Calculated properties

PET-OMAD-S (machine-learned potential) gives CaZn2Sb2 (P-3m1) a V/N of 24.7 Å3/atom. Measurements on it find a volume of 25.50 Å³/atom (diffraction). BLYP predicts that beta-MoSi2 has a bulk elastic modulus of 167 GPa. In experiments on MoSi2 (I4/mmm), the bulk modulus is 210 GPa.